Compound & Symmetry & Case & experiment & Functional & Result \\
\hline
LiNbO3-type FeGaO$_3$ & R3c & - & bulk modulus 223 GPa (powder, synchrotron X-ray diffraction in a diamond anvil cell) & r2SCAN+U & B$_0$ 223 GPa \\
PaCo2Si2 & I4/mmm & (105) surface & - & DFT-r2SCAN & E$_{vac}$ − E$_F$ 3.85 eV \\